DFT results

## CaAg₂GeO₄ (I4̄2m), under uniaxial strain of +1.6% in the [100] direction
GGA-PBEsol results
average volume per atom: 15.0 Å³/atom

## CuSn₃O₄ (P4mm)
rev-vdW-DF2 results
average volume per atom: 16.8 Å³/atom

## MgCu2-type ZrV₂
r²SCAN results
average volume per atom: 16.4 Å³/atom
experimental value: volume 17.15 Å³/atom (diffraction)

## TiHfSe₄ (Imma)
GGA-PBE results
average volume per atom: 24.3 Å³/atom